DFT results

With r²SCAN, we obtain for orthorhombic PtSi₂ (Pnnm) a resistivity at 300 K of a square wire 8 nm wide in r2SCAN of 27.2 μΩ cm.
Calculations on tetragonal NdCu₂Ga₂ (103) (I4/mmm) with the study of adsorption in HSE06+D4 (starting from r2SCAN's structures) yield an adsorption energy of S by HSE06+D4 of -2.538 eV.
With r²SCAN, we obtain for CaV2O4 (Pnma) a calculated band gap of 0.58 eV. In the lab, CaV2O4 (Pnma) shows an optical gap of 0.07 eV (onset of optical conductivity, optical conductivity from reflectivity).
Calculations on LaCo2GeC (Cmcm) with r²SCAN yield a magnetic moment of 0.00 μB/atom.
Calculations on rhombohedral La₂SnTe (R3̄m) with HSE06 yield a calculated band gap of 0.00 eV.
With r²SCAN, we obtain for FeSi-type ZrSb a shear modulus of 61 GPa and a Young's modulus of 155 GPa.
Calculations on triclinic Hg₈Zn₃FeTe₁₂ (P1) with r2SCAN+rVV10 yield a bulk modulus of 46 GPa.
With r2SCAN+rVV10, we obtain for AgB26N27 (Cm) a magnetic moment of 0.00 μB/atom.
With r²SCAN, we obtain for ilmenite-type calcium tin oxide a bulk modulus of 138 GPa. Measurements on CaSnO3 (Pnma) find a bulk modulus of 167.2 GPa (powder, ultrasonic interferometry).
With r2SCAN+rVV10, we obtain for triclinic LiGeTe₂ (P1̄) a volume of 28.5 Å³/atom.
Calculations on monoclinic Ni₈Ir₂Ge (511̄) (C2/m) with r²SCAN yield a work function of 5.09 eV.
Calculations on KTlCO3 (C2/c) with r2SCAN+rVV10 yield a volume of 15.8 Å³/atom.
With r²SCAN, we obtain for triclinic Sc₅C₂Br₉ (P1̄) (remark: with most of the surface rearranged) an elongation of the equilibrium shape of 2.16, a flatness of the equilibrium shape of 1.03, a share of the equilibrium shape on its main form of face of 32 %, a mean surface energy of the equilibrium shape of 0.142 J/m², a formation energy of a 5 nm particle of -1.585 eV per atom and a sphericity of the equilibrium shape of 0.80.
With the study of a defect (r2SCAN, against HSE06's band edges, with one trapped carrier's self-interaction removed), we obtain for a gallium vacancy in tetragonal MgGaAlO₄ (P4₁22) a defect's formation energy in mid-gap, under the growth that favours it of 5.36 eV.
Calculations on monoclinic Na₂O₂·8H₂O (C2/c) with r²SCAN yield a bulk modulus of 28 GPa.
Calculations on Ga15SbN16 (Im-3m) with r2SCANh yield a formation energy of -0.06 eV/atom.
With r2SCAN+rVV10, we obtain for monoclinic PaOBr₃ (protactinium(V) oxybromide) (C2/m) a density of 5.62 g/cm³, an energy above competing phases of -34 meV/atom and a cohesive energy of 5.10 eV/atom.
Calculations on trigonal ZrNb₂C₃ (011̄2) (P3̄m1) with RPBE yield an adsorption energy of O by RPBE of 0.05 eV.
With mBJ, we obtain for OsAsSe (P21/c) a calculated band gap in mBJ of 1.10 eV.
With the study of a defect (r2SCAN, against HSE06's band edges), we obtain for a chlorine interstitial in M-type yttrium orthotantalate a defect's formation energy in mid-gap, under the growth that favours it of 4.95 eV and an interstitial's formation energy in mid-gap, from its element of 3.75 eV.
Calculations on monoclinic Gd₃BiO₃ (C2/m) with r²SCAN yield a calculated band gap of 0.57 eV.
With r²SCAN, we obtain for orthorhombic ZrInSn (Cmcm) a formation energy of -0.42 eV/atom.
With RPBE, we obtain for the (10-10) surface of Co3Si (P63/mmc) an adsorption energy of H by RPBE of -0.341 eV, an adsorption energy of CO by RPBE of -1.38 eV and an adsorption energy of H less that of CO by RPBE of 1.04 eV.
With r²SCAN, we obtain for monoclinic LiVP₂Se₆ (C2) a volume of 23.9 Å³/atom.
With r²SCAN, we obtain for monoclinic Zr₃AsTe₃ (001) (P2₁/m) (remark: on (001), next to Zr) a barrier to splitting gaseous H2 in r2SCAN of 1.378 eV.
Calculations on orthorhombic Sc₁₀Ge₃Sb₃ (Amm2) with r2SCAN+rVV10 yield a formation energy of -0.95 eV/atom.
With HSE06+D3, we obtain for rhombohedral TeS₂ (tellurium disulfide) (R3̄m) a volume of 23.5 Å³/atom.
Calculations on rhombohedral LuSc₇In₂₄S₄₈ (R3) with r2SCANh yield a calculated band gap of 2.47 eV.
With r2SCAN+rVV10, we obtain for rhombohedral Sb₄As₃ (R3̄m) (no spin) a formation energy of 0.07 eV/atom.
Calculations on the (112) surface of LiMgAg3 (P21/m) with r²SCAN yield a surface energy of 0.89 J/m2.
Calculations on a dilute Rh dopant in orthorhombic Mo₄N₃ (Imm2) with r²SCAN yield a heat of solution of Rh of 1.01 eV, a heat of solution of Rh at saturation of 1.39 eV and a change of volume by one atom of Rh of 0.2 Å³.
With a fit to the RPA's screening (on r2SCAN's bands), we obtain for tetragonal Zn₅Te₄Se (I4̄) an inverse range of the screening of 1.18 Å⁻¹.